Simulation summary

1. La3Pd7Ge4 in Immm: r²SCAN V/N 19.4 Å3/atom
2. KLiS in No. 129: r2SCAN+rVV10 V/N 21.2 Å3/atom
3. Mg2CdZnSe4 in I-42m: r²SCAN V/N 25.9 Å3/atom
4. PtTe2 in P-3m1: optB86b-vdW V/N 25.0 Å3/atom; vs expt.: volume = 24.43 Å³/atom (diffraction)
5. LiGeSbTe3 in No. 8: r2SCAN+rVV10 V/N 28.0 Å3/atom
6. In5As3S3 in Cm: r2SCAN+rVV10 V/N 27.5 Å3/atom
7. Ti7Sn(CO3)16 in P-1: r2SCANh V/N 11.5 Å3/atom
8. Sr15CdIn16O40 in P1: r2SCANh V/N 15.4 Å3/atom
9. CsCo3O6 in No. 12: r²SCAN V/N 14.3 Å3/atom
10. BiGa7(BF4)8 in No. 121: r²SCAN V/N 16.0 Å3/atom
11. rock-salt SnAs in No. 225: r²SCAN V/N 23.8 Å3/atom
12. BiAuO2 in No. 63: HSE V/N 20.3 Å3/atom
13. Na3GdI3Cl3 in No. 146: r2SCAN+rVV10 V/N 31.4 Å3/atom
14. TaNi2Te2 in No. 62: r2SCAN+rVV10 V/N 19.8 Å3/atom; vs expt.: volume = 19.68 Å³/atom (diffraction)
15. LiNi3Ga4 in No. 229: r²SCAN V/N 12.1 Å3/atom
16. Bi8PdGe7Se20 in No. 8: r2SCAN+rVV10 V/N 25.8 Å3/atom
17. RbSc3Te4 in No. 194: r²SCAN V/N 29.6 Å3/atom
18. chalcopyrite AgGaS2 in No. 122: r2SCAN+rVV10 V/N 21.2 Å3/atom; vs expt.: volume = 21.15 Å³/atom (diffraction)
19. Zr4AlC2 in Cmcm: r²SCAN V/N 16.7 Å3/atom
20. L-Mg2NF: r2SCAN+rVV10 V/N 10.8 Å3/atom; vs expt.: volume = 11.00 Å³/atom (diffraction)
21. Ti3InC4 in Pm-3m: r²SCAN V/N 11.0 Å3/atom
22. Li2NiSn3O8 in No. 212: r²SCAN V/N 11.8 Å3/atom
23. K3Ag3As2 in No. 166: HSE V/N 28.5 Å3/atom; vs expt.: volume = 27.64 Å³/atom (diffraction)
24. columbite-type MgV2O6 in Pbcn: SCAN V/N 10.0 Å3/atom; vs expt.: MgV2O6 (C2/m): volume = 11.28 Å³/atom (diffraction)
25. PaSc3 in P-6m2: r²SCAN V/N 24.4 Å3/atom
26. Ca7CdGe16O40 in No. 8: r2SCANh V/N 10.7 Å3/atom
27. LaIn3 in No. 221: r²SCAN V/N 27.1 Å3/atom
28. BaMg5Ag2 in No. 71: r²SCAN V/N 25.7 Å3/atom
29. BeAl2GeN4 in No. 121: r²SCAN V/N 9.9 Å3/atom
30. Ti3C2Bi in No. 194: r²SCAN V/N 13.9 Å3/atom
31. Sc4TiN5 in No. 139: r²SCAN V/N 10.9 Å3/atom
32. antiferrodistortive SrTiO3: r²SCAN V/N 11.9 Å3/atom; vs expt.: volume = 11.84 Å³/atom (diffraction)